Q: What does PET-OMAD-S (machine-learned potential) give for hexagonal Zr₂TiNb₃ in P6̄m2?
A: The elastic constant C44 is 1.40 GPa, the highest zone-centre vibration of the computed cell is 236.7 cm⁻¹ and the Poisson's ratio (Hill average) is 0.452.

Q: What does rev-vdW-DF2 give for In_Al in fcc aluminum (12.5% In doping)?
A: The density of states within about 0.4 eV of the Fermi level is 0.412 states/eV per atom.

Q: What does PBEsol give for the (010) surface of monoclinic Ti₃CrCN₃ in Cm (4.5 Å thick film)?
A: The mean distance to the nearest neighbour is 1.960 Å, the distance between the film's outermost nuclei is 3.200 Å and the shortest distance between two atoms is 1.797 Å.

Q: What does PET-OMat-S (machine-learned potential) give for tetragonal Ga₈AlInAs₁₀ in P4̄?
A: The bulk modulus is 58 GPa.

Q: What does r2SCAN+D3(BJ)-ATM give for monoclinic Mo₄S₃Se₂Te₃ in Cm (remark: doubtful: it includes the strain energy of another functional's geometry)?
A: The formation energy is -0.67 eV/atom.

Q: What does PBE+D3(BJ) give for a 2D form of monoclinic BiSb₃Te₆ in Pm (thickness 1 layer)?
A: The computed smallest direct gap is 0.944 eV.
When bulk BiSb3Te6 (alloy, R-3m) is measured, the band gap is 0.17 eV (FTIR absorption edge).

Task: estimate the PET-OMat-S (machine-learned potential) result for neutral V_Si (site 6 of 7) in monoclinic Ge₅Si₇ in Cm (silicon-rich, 36 atoms/cell).
Answer: formation energy 2.79 eV

Q: What does revPBE give for the (112̄0) surface of trigonal Cd₃S₂Se in P3m1 (4.3 Å thick film)?
A: The ionization potential is 5.83 eV.